Simulation summary

| formula | symmetry | system | functional | theoretical band gap [eV] | measured |
|---|---|---|---|---|---|
| ordered CdTe0.25S0.75 | I-42m | - | r2SCAN+rVV10 | 1.28 | - |
| NaRbS | P4/nmm | - | HSE06 | 3.38 | - |
| Mn2BiO6 | P-31m | - | r2SCAN+rVV10 | 0.00 | - |
| ZrCoZn | Imma | - | r2SCAN | 0.00 | - |
| BaCaBi | I4/mmm | - | r2SCAN+rVV10 | 0.00 | - |
| Ca11Cd(O2)6F12 | P1 | - | HSE06 | 5.04 | - |
| Al8In8Ag16Se31S | P1 | - | HSEsol | 1.54 | - |
| La5O2NS4 | C2/m | - | HSE06 | 2.29 | - |
| SbAsSe3 | Pnma | - | HSE06 | 0.97 | - |
| Fe10OF19 | Amm2 | - | r2SCAN+U+rVV10 | 0.44 | - |
| Ac2HgCd | Fm-3m | - | r2SCAN | 0.00 | - |
| ideal beta-cristobalite SiO2 | - | - | r2SCAN | 6.05 | SiO2 (phase not stated): band gap 9.0 eV (300 K) |
| Mo2MgLa4O12 | R-3 | - | r2SCAN+U | 1.47 | - |
| marcasite-type OsAs2 | - | - | HSE06 | 1.28 | optical gap 0.9 eV (298 K, approximate, diffuse reflectance) |
| layered hexagonal MoMgN2 | - | - | DD-RSH-CAM with spin-orbit coupling | 1.26 | - |
| rutile GeO2 | P42/mnm | - | DD-r2SCANH with spin-orbit coupling | 5.07 | band gap 4.68 eV (rutile, 10 K, optical absorption) |
| EuO | Fm-3m | - | HSE06 | 0.22 | optical gap 1.1 eV (NaCl type, onset of absorption, approximate, bulk powder or single crystal, optical absorption) |
| CsAsTe2 | C2/c | - | r2SCAN+rVV10 | 0.90 | - |
| double perovskite AlAgCs2Br6 | - | - | HSEsol | 2.37 | - |
| ordered Hg0.75Cd0.25Te | P-43m | start: HSE06 | GW (G0W0@HSE06) | 0.43 | - |
| Y2GaTe | P63/mmc | - | PBEsol | 0.00 | - |
| TcAs4 | P-1 | - | HSE06 | 0.71 | - |
| In2AlAs3 | I-4m2 | - | HSE06 | 1.05 | - |
| NaCl-type YC | - | - | r2SCAN | 0.00 | - |